Calculated properties

Ga3BN2P2 (P3m1), at 6 GPa by GGA-PBEsol → calculated band-gap energy 0.00 eV
LaCoGa6 (P4/mmm) by vdW-DF-cx → atomic volume 18.1 Å³ per atom
Mn3Sn (P6_3/mmc), pressure: 2 GPa by GGA-PBEsol → electronic density of states near the Fermi level (within about 0.2 eV) 1.072 states/eV per atom, spin polarization ratio near the Fermi energy 25.72 %, maximum spin magnetic moment on a single atom 1.639 μB, magnetocrystalline anisotropy per atom (positive favours an easy axis over an easy plane) -0.087 meV/atom, magnetocrystalline anisotropy energy density (positive for an easy axis) -1.067 MJ/m³, orbital contribution to the magnetic moment of the most magnetic element 0.019 μB [experimental value: Mn3Sn (P63/mmc) at ambient pressure: ordered moment 3 μB (for Mn, by neutron diffraction)]
Ni2AlB2 (Cmmm) by MACE-MPA-0 (machine-learned potential) → atomic volume 9.3 Å³ per atom
AgCuSe2 (P2_1/c) by MACE-MPA-0 (machine-learned potential) → G_VRH 12.52 GPa, VRH Young's modulus 33.56 GPa, Poisson's ratio νH in the Hill approximation 0.341, vL (polycrystal) 2.839 km/s, transverse sound velocity vt of the polycrystalline aggregate 1.396 km/s, Debye temperature from elastic constants 168.4 K
Mn6Fe3Co2Ni (Cm), Cm order with 33% unlike pairs by HSE → calculated band-gap energy 0.00 eV
C12H24N2S2 (P-1), pressure: 1.5 GPa by HSE06+D3(BJ) → average electron effective mass 2.78 m₀
SiN2O7 (P6_3/m) by r²SCAN → atomic volume 9.7 Å³ per atom
SiH8 (I-4m2), pressure: 2 GPa by PET-OMAD-S+D3(BJ) (machine-learned potential) → atomic volume 7.6 Å³ per atom
ordered Sn0.75Si0.25O2 (C222) by rigid-ion Morse (force field) (remark: without LO-TO splitting) → ω_max(Γ) 934 cm-1
CaCd2P2 (P-3m1), +1% biaxial strain in the (0001) plane by GGA-PBEsol → perpendicular strain ε⊥ along the (0001) normal -0.689 %
Zn3ScInSe6 (R3) by SevenNet-0 (machine-learned potential) → bulk elastic modulus 32 GPa